Calculated properties

CuSiP$_2$ [I$\bar{4}$2d] by DFT-PBE -> cell parameter a 5.317 Å, lattice constant c 10.33 Å, crystal density 3.494 g/cm^3, mean nearest-neighbour (NN) spacing 2.280 Å, distance from silicon to the closest atom in its first coordination shell 2.280 Å, maximum first-shell bond length around silicon 2.280 Å
Ge$_3$Si [C2/m], ε$_{biax}$ = -3% in the (001) plane by DFT-PBEsol -> cell parameter a 14.31 Å, unit-cell parameter b 3.841 Å, lattice constant c 6.902 Å, crystal density 4.800 g/cm^3, mean nearest-neighbour (NN) spacing 2.386 Å, distance from silicon to the closest atom in its first coordination shell 2.342 Å
Pb4SnSe4Te [R3m], -1.5% biaxial strain in the (0001) plane by rev-vdW-DF2 -> cell parameter a 4.325 Å, lattice constant c 54.62 Å, crystal density 7.832 g/cm^3, mean nearest-neighbour (NN) spacing 3.065 Å, distance from lead to the closest atom in its first coordination shell 3.066 Å, maximum first-shell bond length around lead 3.218 Å
PtNiGeSi [Pm] by DFT-PBE -> cell parameter a 5.480 Å, unit-cell parameter b 3.551 Å, lattice constant c 5.999 Å, crystal density 10.09 g/cm^3, mean nearest-neighbour (NN) spacing 2.385 Å, cell angle beta (conventional cell) 90.23 deg
RbSn2P3O12 [R-3] by DFT-r2SCAN -> cell parameter a 8.334 Å, lattice constant c 24.11 Å, crystal density 4.175 g/cm^3, mean nearest-neighbour (NN) spacing 1.660 Å [experimental value: a = 8.34, c = 24.007 Å (NASICON type, single crystal, 298 K, single-crystal X-ray diffraction), density = 4.187 g/cm³ (NASICON type, single crystal, 298 K, X-ray density, single-crystal X-ray diffraction)]
GaInSb$_2$ [P3m1] by DFT-PBEsol -> cell parameter a 4.454 Å, lattice constant c 7.351 Å, crystal density 5.628 g/cm^3, mean nearest-neighbour (NN) spacing 2.698 Å, distance from antimony to the closest atom in its first coordination shell 2.658 Å, maximum first-shell bond length around antimony 2.822 Å
NbCrS$_4$ [P$\bar{6}$m2], P = 8 GPa by rVV10 (remark: doubtful) -> cell parameter a 3.165 Å, lattice constant c 11.35 Å, crystal density 4.607 g/cm^3, mean nearest-neighbour (NN) spacing 2.384 Å, distance from niobium to the closest atom in its first coordination shell 2.447 Å, maximum first-shell bond length around niobium 2.447 Å
PdPt$_3$Ge$_2$Si$_2$ [Pm] by DFT-r2SCAN -> cell parameter a 5.674 Å, unit-cell parameter b 3.629 Å, lattice constant c 6.111 Å, crystal density 11.79 g/cm^3, mean nearest-neighbour (NN) spacing 2.445 Å, cell angle beta (conventional cell) 90.09 deg
cubic GeTe by rev-vdW-DF2 -> cell parameter a 5.988 Å, crystal density 6.195 g/cm^3, mean nearest-neighbour (NN) spacing 2.994 Å, min. NN distance for Ge 2.994 Å [experimental value: a = 6.01 Å (β, rock-salt, high-temperature phase, stable above 630-700 K), density = 6.14 g/cm³ (halite)]
SnTi$_3$S$_8$ [P$\bar{4}$m2], P = 5 GPa by DFT-PBE -> cell parameter a 4.197 Å, lattice constant c 12.49 Å, crystal density 3.916 g/cm^3, mean nearest-neighbour (NN) spacing 2.412 Å, distance from sulfur to the closest atom in its first coordination shell 2.359 Å, maximum first-shell bond length around sulfur 2.512 Å
PbGeC$_2$ [P$\bar{4}$m2], uniaxial strain ∥ [110]: -2% by DFT-PBEsol -> cell parameter a 3.426 Å, lattice constant c 5.002 Å, crystal density 8.595 g/cm^3, mean nearest-neighbour (NN) spacing 2.070 Å, distance from lead to the closest atom in its first coordination shell 2.241 Å, maximum first-shell bond length around lead 2.241 Å
FeLaPS [P4/nmm] by DFT-PBEsol -> cell parameter a 3.867 Å, lattice constant c 9.471 Å, crystal density 6.045 g/cm^3, mean nearest-neighbour (NN) spacing 2.518 Å
TiSi$_3$O$_8$ [P3] by DFT-PBE -> cell parameter a 5.275 Å, lattice constant c 8.953 Å, crystal density 2.002 g/cm^3, mean nearest-neighbour (NN) spacing 1.640 Å
ZnMgO$_2$ [P3m1], uniaxial strain ∥ [0001]: -3% by DFT-PBE -> cell parameter a 3.331 Å, lattice constant c 5.052 Å, crystal density 4.162 g/cm^3, mean nearest-neighbour (NN) spacing 1.992 Å, distance from oxygen to the closest atom in its first coordination shell 1.984 Å, maximum first-shell bond length around oxygen 2.006 Å
Hf$_2$Ge [I4/mcm], ε$_{biax}$ = -2% in the (001) plane by DFT-PBE -> cell parameter a 6.499 Å, lattice constant c 5.391 Å, crystal density 12.53 g/cm^3, mean nearest-neighbour (NN) spacing 2.766 Å, distance from hafnium to the closest atom in its first coordination shell 2.801 Å, maximum first-shell bond length around hafnium 3.472 Å [experimental value: unstrained Hf2Ge (CuAl2 type, I4/mcm): a = 6.58, c = 5.37 Å]
Au$_4$BaAs$_2$ [R$\bar{3}$m] by DFT-PBE -> cell parameter a 4.615 Å, lattice constant c 25.90 Å, crystal density 11.21 g/cm^3, mean nearest-neighbour (NN) spacing 2.758 Å
CrWCN [I$\bar{4}$m2], P = 2 GPa by DFT-PBEsol -> cell parameter a 4.202 Å, lattice constant c 8.446 Å, crystal density 11.66 g/cm^3, mean nearest-neighbour (NN) spacing 2.060 Å, distance from carbon to the closest atom in its first coordination shell 2.046 Å, maximum first-shell bond length around carbon 2.177 Å
rutile GeO2 [P42/mnm] by DFT-PBEsol -> cell parameter a 4.426 Å, lattice constant c 2.887 Å, crystal density 6.144 g/cm^3, mean nearest-neighbour (NN) spacing 1.885 Å [experimental value: a = 4.396, c = 2.863 Å (tetragonal), density = 6.239 g/cm³ (tetragonal, 298 K)]
SnHf$_2$SiO$_8$ [I$\bar{4}$m2], ε$_{biax}$ = -1.5% in the (110) plane by DFT-r2SCAN -> cell parameter a 6.691 Å, lattice constant c 6.281 Å, crystal density 7.467 g/cm^3, mean nearest-neighbour (NN) spacing 1.827 Å, distance from tin to the closest atom in its first coordination shell 1.903 Å, maximum first-shell bond length around tin 1.903 Å
Bi$_2$SnPb [P3m1] by DFT-PBE -> cell parameter a 5.062 Å, lattice constant c 6.980 Å, crystal density 7.977 g/cm^3, mean nearest-neighbour (NN) spacing 3.158 Å, distance from tin to the closest atom in its first coordination shell 3.157 Å, maximum first-shell bond length around tin 3.694 Å
Ni$_7$VHf$_2$ [P$\bar{1}$] by DFT-PBE -> cell parameter a 6.410 Å, unit-cell parameter b 6.502 Å, lattice constant c 7.423 Å
MoGa4 [Immm], at 4 GPa by DFT-PBEsol -> cell parameter a 3.792 Å, unit-cell parameter b 5.846 Å, lattice constant c 7.353 Å, crystal density 7.636 g/cm^3, mean nearest-neighbour (NN) spacing 2.417 Å, distance from molybdenum to the closest atom in its first coordination shell 2.784 Å
Hf$_3$S$_4$Se$_2$ [Cm], ε$_{biax}$ = +0.5% in the (010) plane by PBE+D3(BJ) -> cell parameter a 13.42 Å, unit-cell parameter b 3.635 Å, lattice constant c 8.658 Å, crystal density 6.689 g/cm^3, mean nearest-neighbour (NN) spacing 2.560 Å, distance from sulfur to the closest atom in its first coordination shell 2.527 Å
Fe$_7$Cr$_5$Y [Imm2] by DFT-PBEsol -> cell parameter a 4.655 Å, unit-cell parameter b 8.107 Å, lattice constant c 8.172 Å, crystal density 7.967 g/cm^3, mean nearest-neighbour (NN) spacing 2.328 Å, distance from chromium to the closest atom in its first coordination shell 2.157 Å
Li$_3$PO$_4$ [Pnma], ε$_{biax}$ = -3% in the (001) plane by DFT-PBEsol -> cell parameter a 10.16 Å, unit-cell parameter b 5.921 Å, lattice constant c 5.030 Å, crystal density 2.541 g/cm^3, mean nearest-neighbour (NN) spacing 1.675 Å, distance from oxygen to the closest atom in its first coordination shell 1.542 Å [experimental value: Li3PO4 (Pnma): a = 10.483, b = 6.129, c = 4.926 Å (diffraction, on the paper's own axes); unstrained Li3PO4 (orthorhombic (S1_2), Pnma): density = 2.45 g/cm³]
pyrite-type MgF$_2$, P = 5 GPa by DFT-PBEsol -> cell parameter a 4.873 Å, crystal density 3.576 g/cm^3, mean nearest-neighbour (NN) spacing 1.991 Å, distance from magnesium to the closest atom in its first coordination shell 1.991 Å, maximum first-shell bond length around magnesium 1.991 Å, volumetric strain -4.014 % [experimental value: MgF2 (tetragonal, P42/mnm) at ambient pressure: density = 3.177 g/cm³ (single crystal, 298 K)]
ZnSn$_4$Se$_5$ [I4/mmm], P = 3 GPa by DFT-r2SCAN -> cell parameter a 4.151 Å, lattice constant c 28.86 Å, crystal density 6.245 g/cm^3, mean nearest-neighbour (NN) spacing 2.690 Å, distance from selenium to the closest atom in its first coordination shell 2.498 Å, maximum first-shell bond length around selenium 3.132 Å
pyrochlore Cd$_2$Sb$_2$O$_7$ by DFT-PBE -> cell parameter a 10.45 Å, crystal density 6.764 g/cm^3, mean nearest-neighbour (NN) spacing 2.072 Å, distance from oxygen to the closest atom in its first coordination shell 2.001 Å, maximum first-shell bond length around oxygen 2.262 Å [experimental value: a = 10.18 Å (cubic, romeite type)]
NaCl-type NaI by PBE+D3(BJ) -> cell parameter a 6.366 Å, crystal density 3.859 g/cm^3, mean nearest-neighbour (NN) spacing 3.183 Å, min. NN distance for Na 3.183 Å [experimental value: a = 6.473 Å (rocksalt, 298 K), density = 3.67 g/cm³ (nominal density)]
InCuCs$_2$Cl$_6$ [Fm$\bar{3}$m] by DFT-PBEsol -> cell parameter a 10.10 Å, crystal density 4.233 g/cm^3, mean nearest-neighbour (NN) spacing 2.709 Å
TaTiSi$_2$ [P$\bar{6}$m2], ε$_{biax}$ = -1.2% in the (010) plane by DFT-PBEsol -> cell parameter a 2.893 Å, lattice constant c 8.166 Å, crystal density 7.849 g/cm^3, mean nearest-neighbour (NN) spacing 2.633 Å, distance from tantalum to the closest atom in its first coordination shell 2.675 Å, maximum first-shell bond length around tantalum 2.976 Å
Nb$_2$LiKO$_6$ [R32] by DFT-PBEsol -> cell parameter a 5.476 Å, lattice constant c 13.75 Å, crystal density 4.574 g/cm^3, mean nearest-neighbour (NN) spacing 2.068 Å